Simulation summary

According to r2SCAN meta-GGA, monoclinic ordered Ba0.25Sr0.75AgAs0.5Sb0.5 in Cm has a calculated Eg of 0.00 eV.
At the mBEEF level, LaRh4Sn6 in I-42m shows a calculated Eg of 0.00 eV.
According to HISS, the (110) surface of Nb5Mn in P4/mmm (9.0 Å film) has a calculated Eg of 0.00 eV.
At the DFT-LDA level, triclinic RbSnCl2I (110) in P-1 (18.4 Å film) shows a calculated Eg of 2.63 eV.
According to HSE06 hybrid DFT, tetragonal Sr5AgZn4 (101) in P4/mmm (11.2 Å film) has a calculated Eg of 0.00 eV.
At the AM05 level, trigonal ordered Ga0.75Al0.25P0.25As0.75 (11-20) in P3m1 (4.0 Å film) shows a calculated Eg of 1.95 eV.
At the DFT (PBEsol) level, orthorhombic MgZn5GeO8 in Immm shows a calculated Eg of 1.46 eV.
According to SOGGA, a sheet of monoclinic ZrSnS2Te2 in Pm (2 layers) has a calculated Eg of 0.00 eV.
At the revPBE0 level, tetragonal Cu4TiTe4 in I-42m shows a calculated Eg of 2.36 eV.
According to optB88-vdW, the (10-10) surface of PtAgBi2 in P-3m1 (3.8 Å film) has a calculated Eg of 0.00 eV.
At the HSE03 level, cubic Cs2GeBr6 (110) in Fm-3m (15.1 Å film) shows a calculated Eg of 2.01 eV.
At the DFT (PBEsol) level, the (100) surface of CaMgGa2Al in I-4m2 (10.6 Å film) shows a calculated Eg of 0.00 eV.
According to HSE12s, the (110) surface of Ag8Ga in I4/mmm (12.1 Å film) has a calculated Eg of 0.00 eV.
At the HSE06 hybrid DFT level, tetragonal EuAgSeF in P4/nmm (remark: doubtful) shows a calculated Eg of 1.15 eV. In experiments on it, the band gap is 2.11 eV (powder, diffuse reflectance spectroscopy).
According to HSE03, double perovskite Sr2ScNbO6 in P21/c has a calculated Eg of 4.37 eV.
At the SCAN level, hexagonal Y3IrNi2Al3 in P-62m shows a calculated Eg of 0.00 eV.
At the PBEsol+SOC level, orthorhombic Sc3Mn2PdGe3 in Amm2 (remark: not the ground state) shows a calculated Eg of 0.00 eV.
According to HSE06 hybrid DFT, trigonal Zr3RuRh2 (10-10) in P-3m1 (11.9 Å film) has a calculated Eg of 0.00 eV.
At the TM level, the (010) surface of PtPd5 in C2/m (16.5 Å film) shows a calculated Eg of 0.00 eV.
At the PBEsol+DMFT level, orthorhombic K2VCl3F (010) in Immm (4.9 Å film) (remark: not the ground state) shows a calculated Eg of 3.50 eV.
At the HSEsol level, tetragonal ordered Ta0.8Nb0.2Mo (101) in P4/mmm (9.4 Å film) shows a calculated Eg of 0.00 eV.
According to HSE06 hybrid DFT, the (100) surface of ZrTaN3 in Pnma (11.4 Å film) has a calculated Eg of 1.13 eV.
According to PBEsol+DMFT, tetragonal Ta2MoGa2 (100) in P4/mbm (6.7 Å film) has a calculated Eg of 0.00 eV.
At the HSE12s level, tetragonal ScRuNiSi2 (100) in I-4m2 (11.5 Å film) shows a calculated Eg of 0.00 eV.